DFT results

HSE06@PBE gives orthorhombic Al2SiO5 (space group Pnma) (at the lattice parameters of Ga2SiO5) a calculated minimum direct energy gap of 6.167 eV. Measurements on unstrained Al2SiO5 (Pnma) find a band gap of 9.1 eV (single crystal, XPS valence edge plus core-level electron energy loss onset).

LDA predicts that InGaSeTe (space group R3m) (-3% biaxial strain in the (0001) plane) has a calculated minimum direct energy gap of 0.938 eV.